Calculated properties

With PBE, we obtain for ordered Cd0.5Zn0.5Se0.5Te0.5(11-20) surface in R3m, No. 160 (film 19.7 angstroms in thickness) an IP of 5.40 eV.
Calculations on S in Pm-3m with PET-OMat-S (machine-learned potential) yield a longitudinal wave speed c_L in a polycrystal of 6.269 km s⁻¹, a shear sound speed (polycrystalline) of 2.753 km s⁻¹ and a Debye temperature Θ_D from the average sound velocity of 358.3 K. In experiments on S (orthorhombic, Fddd), the Debye temperature is 165 K (0 to 10 K, calorimetric).
With mBJ, we obtain for a neutral Cd self-interstitial in ordered Zn0.25Cd0.75S in P-43m, No. 215 (periodic cell with 32 atoms) a calculated gap between the highest occupied and lowest unoccupied levels of 1.473 eV.
Calculations on ordered YRe2Si0.5Ge0.5C in Amm2, No. 38 with PET-OMat-S (machine-learned potential) yield a ΔE_f of -0.39 eV per atom.
Calculations on ordered Mg0.25Zn0.75O in Cm, No. 8 with r2SCAN yield an orientationally averaged effective hole mass (harmonic average) of 0.812 m_e.
With HSE06@PBE, we obtain for the (110) surface of zinc-blende GaP in F-43m (3.9 Å film) a calculated electronic band gap of 2.62 eV. Measurements on bulk GaP (zincblende, F-43m) find a band gap of 2.25 eV (300 K).
Calculations on ZnNiTe2(10-10) surface in P-3m1, No. 164 (film 14.6 angstroms in thickness) with PBEsol yield a density of electronic states g(E) within roughly 0.2 eV on either side of the Fermi level of 0.585 states/eV per atom.
With AM05, we obtain for a neutral N vacancy defect (next to 3 In and 3 Sc) in AlScInN3 in P3m1, No. 156 (periodic cell with 24 atoms) (remark: doubtful: the moment doesn't fit the electron count, so bands are partly filled on this k-mesh) a calculated widest DOS gap near the Fermi level E_F of 1.181 eV and a calculated gap between the highest occupied and lowest unoccupied levels of 0.000 eV.
Calculations on ordered AlP0.5As0.5 in P-4m2, No. 115 with HSE06@PBE yield a calculated widest DOS gap near the Fermi level E_F of 1.903 eV and a calculated gap between the highest occupied and lowest unoccupied levels of 1.903 eV.
Calculations on ScIn2N3(100) surface in Cmc21, No. 36 (film 16.0 angstroms in thickness) with r2SCAN yield a calculated minimum direct energy gap of 1.681 eV.
Calculations on GaInAsBi in R3m, No. 160 with PBE yield a lattice parameter along the a axis of 4.471 Å, a c-axis lattice parameter of 21.83 Å, a D_calc of 6.175 g cm⁻³, a mean distance to the closest neighbouring atom of 2.617 Å and a minimum distance between any two atoms of 2.496 Å.
With LDA, we obtain for an isolated sheet of SnPbSSe an electron affinity χ of 3.48 eV.
With PBE, we obtain for indium monophosphide(110) surface (film 16.9 angstroms in thickness) an electron affinity χ of 4.28 eV. Measurements on it find an electron affinity of 4.4 eV ((110) face, derived from the photoelectric threshold).
Calculations on Sr2OI2 in Ibam, No. 72 with MACE-MPA-0 (machine-learned potential) yield a volume of 32.9 Å³/atom. When Sr2OI2 (Ibam) is measured, the volume is 31.09 Å³/atom (173 K, diffraction).
Calculations on ordered In0.5Ga0.5S0.5Se0.5 in R3m, No. 160 with PBE0 yield a calculated minimum direct energy gap of 2.105 eV.
With PBE, we obtain for a neutral Se self-interstitial in Li2CSe3 in P63/mcm, No. 193 (pure-element reservoirs, 36-atom supercell) (remark: doubtful: a reported test of magnetic order or of stability may not show what is said of it) an E_form of 0.63 eV.
Calculations on the (101) surface of Mg2Zn in I4/mmm (15.5 Å film) with PBE yield a work function φ of 3.63 eV.
Calculations on Cd2ZnS2Se(010) surface in Cm, No. 8 (film 8.0 angstroms in thickness) with LDA yield a surface energy per unit area of 0.49 J/m2.
With PBE, we obtain for a neutral Ru-on-Ir antisite defect (site 1 of 2) in TiRuIr2O8 in Pmmm, No. 47 (periodic cell with 24 atoms) a density of electronic states g(E) within roughly 0.4 eV on either side of the Fermi level of 0.523 states/eV per atom.
Calculations on a neutral B vacancy (site 2 of 2) in FeCoB2 in Pmn21 (32-atom cell) with PBE yield a density of electronic states g(E) within roughly 0.4 eV on either side of the Fermi level of 0.700 states/eV per atom, a DOS spin polarization near E_F of -49.95 %, a net spin magnetisation per cell of 11.78 Bohr magnetons and a maximum local spin moment of 1.875 Bohr magnetons.
Calculations on Pb substituting for Bi (site 1 of 2) in GeBi2Sb2Te7 in P3m1 (1 in 6) with r2SCAN (remark: doubtful: it includes the strain energy of another functional's geometry) yield an energy of substitution of -0.05 eV.
Calculations on an Ag-for-Zn substitution in sodium zinc antimonide in P4/nmm, No. 129 (1/8 substitution) with r2SCAN yield a density of electronic states g(E) within roughly 0.4 eV on either side of the Fermi level of 0.148 states/eV per atom.
Calculations on a neutral O vacancy defect in CuBiOTe in P4/nmm, No. 129 (periodic cell with 32 atoms) with PBEsol yield a mean radial shift ⟨Δr⟩ of the defect's first neighbours (negative if inward) of -0.027 Å and a maximum host-atom displacement Δr_max of 0.155 Å.
With PBEsol, we obtain for Sc2YGaN4 in Pmmm a lattice parameter along the a axis of 3.177 Å, a lattice parameter b of 4.638 Å and a c-axis lattice parameter of 6.298 Å.